Simulation summary

1. monoclinic ordered Sn0.25Ge0.25Si0.5O2 [#10], neutral Si vacancy (V_Si), 48 atoms per supercell, pure elements as reference: HSE06 hybrid DFT (remark: doubtful: it includes the strain energy of another functional's geometry) formation energy E_f 14.97 eV
2. monoclinic Ag6Au3Cu [#5]: r2SCAN meta-GGA formation energy from the elements -0.03 eV/atom
3. HgGeSb2 [I-42d], (110) surface, 11.2 Å film: r²SCAN+SOC electron affinity (EA) 4.43 eV
4. monoclinic Ag3Sr2BaO6 [#12]: BEEF-vdW formation energy from the elements -1.55 eV/atom
5. Co3Ag2Al [C2/m]: EAM (force field) G_VRH 42.88 GPa, Young's modulus E in the Hill approximation 116.8 GPa, Poisson's ratio (Voigt–Reuss–Hill average) 0.361, longitudinal sound velocity vl (polycrystalline) 4.911 km s⁻¹, vt (polycrystal) 2.287 km s⁻¹, Debye temperature ΘD from the average sound velocity 316.9 K
6. Ni2B [I4/mcm], Na substituting for Ni, 1 in 16: HSE03 near-Fermi-level density of states (DOS, window half-width ≈ 0.4 eV) 0.393 states/eV per atom
7. hexagonal AlCrTaC [#187]: PET-OMat-S (machine-learned potential) formation energy from the elements -0.33 eV/atom
8. tetragonal PdCoTi4 [#123]: PBEsol+DMFT maximum long-time d-shell magnetic moment in the paramagnetic phase 0.366 Bohr magnetons, highest instantaneous on-site magnetic moment of the d electrons 1.670 Bohr magnetons
9. K4HClBr2 [P2/m], Se substituting for Cl, 1 in 4: HISS (remark: doubtful: differences from other cells or methods may come from unequal k-meshes, smearings or other settings) largest single-site spin moment (m_max) 0.811 Bohr magnetons
10. orthorhombic CoZr3Si2(001) surface [#62], 10.3-Å-thick slab: GGA-PBEsol near-Fermi-level density of states (DOS, window half-width ≈ 0.2 eV) 0.840 states/eV per atom
11. SrMg2Pt [R3m], Fe substituting for Pt, 1 in 8: HSE06 hybrid DFT near-Fermi-level density of states (DOS, window half-width ≈ 0.4 eV) 0.491 states/eV per atom, near-EF spin polarization -1.11 %, M_tot per cell 3.474 Bohr magnetons, largest single-site spin moment (m_max) 3.086 Bohr magnetons
12. trigonal Nb2ScBa3O9 [#164], neutral Ba vacancy (V_Ba) (site 2 of 2), 45 atoms per supercell, pure elements as reference: HSE06 hybrid DFT (remark: doubtful: it includes the strain energy of another functional's geometry) formation energy E_f 2.33 eV
13. Ba4AgAuO6 [Cmcm], S substituting for O (site 3 of 3), 1 in 12: DD-RSH-CAM calculated maximum gap around the Fermi energy 4.048 eV, calculated energy of the lowest unoccupied state relative to the highest occupied state 4.048 eV
14. rhombohedral CdRb3KP2 [#160]: PET-OMat-S (machine-learned potential) vt (polycrystal) 1.475 km s⁻¹, Debye temperature ΘD from the average sound velocity 143.2 K
15. MgF2, (110) surface slab, approximately 10 Å thick, with Br on the outermost F sites: GW (G0W0@PBEsol) calculated bandgap energy 4.46 eV
16. trigonal InCuNiHf [#164], neutral Cu-on-Ni antisite defect (Cu_Ni), 32 atoms per supercell, pure elements as reference: HSE06 hybrid DFT (remark: doubtful: it includes the strain energy of another functional's geometry) formation energy E_f 0.43 eV
17. orthorhombic AlRu6Ti5 [#71]: GGA-PBEsol softest optical mode frequency at q = 0 (negative if unstable) 140.3 1/cm
18. monoclinic Mo5V2(001) surface [#12], 6.8-Å-thick slab: HSE06 hybrid DFT near-Fermi-level density of states (DOS, window half-width ≈ 0.2 eV) 0.709 states/eV per atom
19. orthorhombic ZnCaSe2 [#65]: GGA-PBEsol atomic volume 29.6 Å^3/atom
20. Ti2MoCo [Fm-3m], Hf substituting for Ti, 1 in 16: GGA-PBEsol near-Fermi-level density of states (DOS, window half-width ≈ 0.4 eV) 0.916 states/eV per atom
21. ScMo5 [Cmmm], (100) surface, 11.1 Å film: HISS work function Φ 4.51 eV
22. hexagonal PbTe [#194]: SCAN formation energy from the elements -0.37 eV/atom [measured: PbTe (Fm-3m): formation enthalpy -70.6 kJ/mol (at 298 K)]
23. cubic AlY [#221]: GGA-PBEsol Poisson's ratio (Voigt–Reuss–Hill average) 0.259
24. cubic InNiRhZr [#216]: SCAN+rVV10 near-Fermi-level density of states (DOS, window half-width ≈ 0.4 eV) 0.740 states/eV per atom